Simulation summary

NaLaS2 (I41/amd) | SevenNet-l3i5+D3(BJ) (machine-learned potential) | ΔEf: -1.98 eV/atom
zabuyelite (CLi₂O₃), biaxially strained by +0.8% in the (001) plane | GGA-PBEsol | energy relative to the unstrained structure: 0.367 meV atom⁻¹ | direction-averaged in-plane stress σip (positive for tension): 0.909 GPa
HfO₆Pb₂Ti (P4mm) | PBE0 | theoretical min. direct gap: 4.717 eV
AgInV2O6 (P4/mmm) | GGA-PBEsol | theoretical band gap: 0.00 eV
B2 CoFe | GGA-PBE | ⟨vF⟩: 3.432 10⁵ m/s | degree of spin polarisation around EF: -61.56 % | largest on-site spin moment: 2.771 μ_B | Drude plasma energy ħω_p averaged over directions: 6.382 eV | direction-averaged ρλ: 7.587 10⁻¹⁶ Ω m²; vs observed: ordered moment 3 μB (B2, for Fe, ordered alloy, approximate value, polarised neutron diffraction)
FeS₈V₄ (F4̄3m) | SCAN | magnetization M: 0.77 μB per atom
MoTi (Cmmm) | LAK | ΔEf: -0.04 eV/atom
CoNiSn₂ (Pmm2), uniaxial [100] strain of +2.4%, laterally clamped | MACE-MPA-0 (machine-learned potential) (remark: doubtful: it relaxed to a cell whose proportions differ from the given one's by over 8%) | energy relative to the unstrained structure: 3.596 meV atom⁻¹ | axial stress under uniaxial loading (tensile positive): 2.772 GPa
MoO₆W (P4cc), biaxially strained by -2.25% in the (001) plane | GGA-PBEsol | atomic volume: 13.0 Å^3/atom
AlIn₃Sb₄ (Cm), ordered, space group Cm, 38% unlike pairs | PET-OMAD-S (machine-learned potential) | atomic volume: 33.1 Å^3/atom
O₂Si (C2/c) | non-SCC DFTB (tight binding) | atomic volume: 13.9 Å^3/atom; vs observed: O2Si (P3121): volume 12.56 Å³/atom (diffraction)
CoNi₂O₆W (R3), under 6 GPa pressure | PBEsol+U | theoretical band gap: 0.00 eV
O₄SiSn (P2) | GGA-PBE (remark: doubtful: it includes the strain energy of another functional's geometry) | ΔEf: -2.04 eV/atom
Na3AuO (Pm-3m) | GGA-PBEsol | bulk modulus B: 34 GPa
Cd2HgS3 (Imm2), -1.5% biaxial strain in the (001) plane | Stillinger-Weber (force field) (remark: without LO-TO splitting) | maximum zone-center phonon frequency (no LO-TO splitting): 381 cm-1
NbP (P6₃/mmc) | rev-vdW-DF2 | mean density of states in a window of roughly ±0.2 eV centred on EF: 0.513 states/eV per atom | ⟨vF⟩: 4.339 10⁵ m/s | modulus of rigidity (Hill average): 37.41 GPa | isotropic Young's modulus in the Voigt–Reuss–Hill (VRH) scheme: 102.9 GPa | energy relative to the I41md phase: 483.1 meV atom⁻¹ | ν (Hill average): 0.376
AuNi₂PtSi₂ (P3m1), under biaxial strain of -1.5% in the (0001) plane, other dimensions fixed | LDA | theoretical band gap: 0.00 eV
Cu₄NaSe₃ (P4/mmm) | GGA-PBEsol | softest optical mode frequency at q = 0 (negative if unstable): 47.58 cm-1
Mo3SnS5Se3 (P3m1), -1% uniaxial strain along [11-20] | PBE+D3(BJ) | energy relative to the unstrained structure: 1.138 meV atom⁻¹ | axial stress under uniaxial loading (tensile positive): -1.787 GPa
O₉SnSr₃Ti₂ (P4/mmm), biaxially strained by +1.5% in the (001) plane | SevenNet-l3i5 (machine-learned potential) | atomic volume: 13.1 Å^3/atom
HfV (P6̄m2) | PET-OMat-S (machine-learned potential) | atomic volume: 18.3 Å^3/atom
AsBrW, 2D slab, in-plane strain: +1%, biaxial | HSE06@PBE (remark: doubtful) | ionisation energy: 6.04 eV
C₂SiSn₃ (P3m1) | GGA-PBEsol | atomic volume: 18.3 Å^3/atom
GdSSe (P4/nmm), under +2.25% shear between [100] and [001] | GGA-PBE | average nearest-neighbor distance: 2.827 Å | shortest bond length from S to its first coordination sphere: 2.826 Å | distance from S to its farthest first-shell neighbor: 2.913 Å